DFT results

WCu4O4 (I4/mmm, No. 139) | MACE-MPA-0 (machine-learned potential) | B_0: 123 GPa
BSb, 2D form, in-plane ε_xx = ε_yy = +1.2% | PET-MAD-S 1.6 (machine-learned potential) | strain energy E_s: 7.092 meV atom⁻¹ | mean in-plane 2D stress (positive = tensile): 1.539 N/m
LaPIn2O6 (P-3m1, No. 164) | PBE | computed minimum direct energy gap: 1.921 eV
rhombohedral GeSe (R3m, No. 160) | MACE-MPA-0 (machine-learned potential) | single-crystal elastic constant C44: 16.30 GPa | polycrystalline Poisson's ratio ν (Hill average): 0.286 | longitudinal wave speed c_L in a polycrystal: 3.053 km s⁻¹ | v_t (polycrystal): 1.671 km s⁻¹ | Θ_D (elastic): 193.6 K
antiperovskite PbSr3O | PBEsol | B_0: 47 GPa
NiFeC2O6 (R-3, No. 148) | PBE (remark: not the ground state) | mean atomic volume: 10 Å^3/atom
orthorhombic Cu3LaBa2O7, under biaxial strain of -1.6% in the (001) plane | WC (remark: doubtful) | density of electronic states g(E) within roughly 0.4 eV on either side of the Fermi level: 0.336 states/eV per atom
Cu4Mg4AsP3 (P-43m) | r2SCAN | computed band-gap energy: 0.9 eV
ZrHfBa2O6 (Fm-3m, No. 225), under biaxial strain of -1% in the (001) plane | PBEsol | mean atomic volume: 14 Å^3/atom
PbV6O15 (Cm, No. 8) | PBE+U | formation energy: -2.3 eV/atom
Ga4TeSe2S (P3m1, No. 156) | PBEsol+D3 | CBM effective mass: 0.10 m0
AlGa2P2N (P3m1, No. 156), under biaxial strain of -0.5% in the (11-20) plane | PBEsol | strain perpendicular to the (11-20) plane: 0.406 %
beta-MoSi2, under biaxial strain of +1% in the (0001) plane | PBE (remark: without LO-TO splitting) | top zone-centre optical mode: 406 cm⁻¹ [experimental value: unstrained MoSi2 (I4/mmm): highest zone-centre phonon 440 cm⁻¹ (Raman scattering)]
WO3 (Cmcm) | PBE+D3(BJ) | directionally averaged hole effective mass (harmonic mean): 1.788 m0
Mo2V2O11 (R-3m, No. 166) | MACE-MPA-0+D3(BJ) (machine-learned potential) | lowest zone-center optical phonon frequency (negative if imaginary): -280.6 cm⁻¹
LaK3Br6 (Fm-3m, No. 225) | PBEsol (remark: without LO-TO splitting) | top zone-centre optical mode: 185 cm⁻¹